Simulation summary

TiNb5NiPt in #25 (-0.75% (100) biaxial strain) was studied in MACE-MPA-0 (machine-learned potential), where its V/N equals 16.6 Å^3/atom.

AgAlGeO4 in #82 (+2.4% (001) biaxial strain) was studied in PBEsol, where its V/N equals 14.3 Å^3/atom.

CoPt3 in Pm-3m (-1% biaxial strain in the (110) plane) was studied in PET-OMat-S (machine-learned potential), where its V/N equals 14.5 Å^3/atom. Experimentally, unstrained CoPt3 (Pm-3m) has a volume of 14.06 Å³/atom (diffraction).

Within PBEsol, BaSr3S4 in #123 is found to have a V/N of 28.0 Å^3/atom.

Within SCAN, TiP-type HfAs in P63/mmc (+3% biaxial strain in the (0001) plane) is found to have a V/N of 19.9 Å^3/atom.

Sr6In2O in Fm-3m was studied in HSE06, where its V/N equals 34.2 Å^3/atom.

2H-silver aluminium oxide was studied in SOGGA11, where its V/N equals 11.2 Å^3/atom. When it is measured, the volume is 11.09 Å³/atom (diffraction).

Within PBEsol, Zr2Rh4CoNi in #65 is found to have a V/N of 14.1 Å^3/atom.

Tl2VCl5Br in #107 was studied in PET-OMat-S (machine-learned potential), where its V/N equals 28.3 Å^3/atom.

Ag12Sn2BiSb in #139 was studied in r2SCAN, where its V/N equals 19.3 Å^3/atom.

monoclinic barium bismuth oxide in #12 (3 GPa) was studied in r2SCAN, where its V/N equals 16.2 Å^3/atom. In experiments on BaBiO3 (C2/m) at ambient pressure, the volume is 16.35 Å³/atom (diffraction).

FeCo5Mg2 in #139 was studied in PBEsol, where its V/N equals 12.1 Å^3/atom.

Y2AsSb in #156 (1.5 GPa) was studied in PBEsol, where its V/N equals 26.1 Å^3/atom.

TiNbSi4 in #12 was studied in MACE-MPA-0 (machine-learned potential), where its V/N equals 14.6 Å^3/atom.

Within HSE06, Nb2V2C3 in #12 is found to have a V/N of 11.2 Å^3/atom.

Ge3STe2 in #8 was studied in HSE06, where its V/N equals 25.5 Å^3/atom.

BaSrFe2O6 in #123 was studied in r2SCAN, where its V/N equals 11.7 Å^3/atom.

Within rVV10, ZrTiSe4 in P2/m (-2% biaxial strain in the (001) plane) is found to have a V/N of 23.5 Å^3/atom. In experiments on unstrained ZrTiSe4 (P2/m), the volume is 23.13 Å³/atom (diffraction).

Ca4P2ClI in #166 was studied in PET-MAD-S 1.6 (machine-learned potential), where its V/N equals 27.7 Å^3/atom.

Within rVV10, LuTaS4 in #10 is found to have a V/N of 22.6 Å^3/atom.

TiReS3Se in #160 was studied in HSE06+D3(BJ), where its V/N equals 17.3 Å^3/atom.

C14H24N2NiO15P4 in #15 (0.5 GPa) was studied in r2SCAN+rVV10, where its V/N equals 9.0 Å^3/atom. Experimentally, C14H24N2NiO15P4 (C2/c) at ambient pressure has a volume of 9.56 Å³/atom (293 K, diffraction).

Within r2SCAN, Nb2WTa5 in #44 is found to have a V/N of 17.7 Å^3/atom.

Hf4Co2Cu in #166 was studied in GAM, where its V/N equals 17.6 Å^3/atom.